Simulation summary

L12 Ti<sub>3</sub>Au by MACE-MPA-0 (machine-learned potential) → volume per atom 17 Å³/atom [experiment: volume 17.83 Å³/atom (diffraction)]
Ag3Sb (space group Pm-3m), at 5 GPa by LDA → volume per atom 17 Å³/atom [experiment: Ag3Sb (Pmm2) at ambient pressure: volume 18.93 Å³/atom (diffraction)]